2H-CuGaO2 in P63/mmc, No. 194, neutral H interstitial (H_i), 32-atom cell, from the pure elements by PBE+D4 (remark: doubtful: it includes the strain energy of another functional's geometry) → formation energy 0.65 eV
ordered Zn0.25Cd0.75Te in P-43m, No. 215 by r2SCAN+D3(BJ) → formation energy -0.52 eV per atom
double perovskite Ba2CuO6W by vdW-DF-cx (remark: doubtful: it relaxed to a cell whose proportions differ from the given one's by over 8%) → volume 13.3 Å³ per atom; vs expt.: volume 13.37 Å³/atom (diffraction)
Zn2SSe in P63mc by PET-OMat-S (machine-learned potential) → volume 21.9 Å³ per atom
trigonal tellurium by LDA → volume 30.9 Å³ per atom; vs expt.: volume 33.77 Å³/atom (diffraction)
Cd3HgZnSe5 in Cm by HSE06@PBE → calculated widest gap near the Fermi level 1.093 eV, calculated gap between filled and empty levels 1.093 eV
C6SiTi2W3 in P-62m, No. 189 by r2SCAN → density 8.850 g/cm³, mean distance to the nearest neighbour 2.001 Å, lattice constant a 6.139 Å, lattice constant c 4.296 Å, mean distance from Si to its 4 nearest neighbours 1.944 Å, mean distance from Ti to its 4 nearest neighbours 2.140 Å
Al2NP(11-20) surface in P3m1, No. 156, 5.2 Å film by PBE+D3(BJ) (remark: doubtful: it includes the strain energy of another functional's geometry) → surface energy 0.99 J/m²
MgZnCdO3 in Cm by mBJ → hole mass (harmonic mean over directions) 1.258 m_e
AlGaIn3N6Sc in Cm, No. 8 by r2SCAN → density 5.728 g/cm³, mean distance to the nearest neighbour 2.007 Å, lattice constant a 17.71 Å, lattice constant b 3.395 Å, lattice constant c 5.496 Å, β of the conventional cell 90.05 °
Ga2GeNa2O12Si3 in P1, No. 1 by MACE-MPA-0 (machine-learned potential) → volume 11.2 Å³ per atom
Br2CsK2N2O16Rb in C222, No. 21 by MACE-MPA-0 (machine-learned potential) (remark: doubtful: the cell and its end members may not have kept one structure) → energy of mixing from CsKNO8Br and KRbNO8Br in the I-4m2 structure 0.260 meV/atom
ordered Al0.75In0.25(100) surface in I4/mmm, No. 139, 8.4 Å film by r2SCAN (remark: doubtful: it includes the strain energy of another functional's geometry) → surface energy 0.77 J/m²
CoIn2Li3O6 in C2/m, No. 12 by PBEsol → transverse speed of sound in a polycrystal 3.147 km/s, elastic Debye temperature 485.4 K
Ca2NiH4 in Cmmm, Li substituting for Ca, 1 in 8 by PBEsol → substitution energy 0.82 eV
Ca2BrCl3 in Pm by PBEsol → formation energy -2.38 eV per atom
rhombohedral aluminum carbide, Ge-for-Al substitution (Ge_Al) (site 1 of 2), 1 in 16 by PBEsol → lattice constant a 3.341 Å, lattice constant c 24.95 Å, mean distance from the doped site to its 4 nearest neighbours 1.997 Å, change in volume per atom 0.036 %
GaP6Sb(11-20) surface in R3m, No. 160, 10.9 Å film by r2SCAN → work function 4.79 eV
SnMgO2, sheet by PBE (remark: doubtful) → electron affinity 3.01 eV
ordered Hf0.5Ti0.5O2(110) surface in I41md, No. 109, 7.1 Å film by HSEsol → calculated band gap 4.18 eV; vs expt.: Hf0.5Ti0.5O2 (orthorhombic, Pbcn): optical gap 3.42 eV (film, annealed, indirect allowed transition, XPS Hf:Ti 0.38:0.62, optical absorption)
Bi3SbY4 in Pm-3m, No. 221, neutral Sb-on-Bi antisite defect (Sb_Bi), 32-atom cell, from the pure elements by PET-OMat-S+D3(BJ) (machine-learned potential) → formation energy -0.56 eV
GeSe (germanium selenide), Tl-for-Ge substitution (Tl_Ge) in a sheet, 25% Tl by MS2 (remark: doubtful) → work function 4.45 eV
NiBr2 (nickel bromide), ultrathin sheet by HSE06 → ionization energy 7.44 eV
CdInSb2Sr in P3m1, No. 156 by MACE-MPA-0 (machine-learned potential) → volume 33.0 Å³ per atom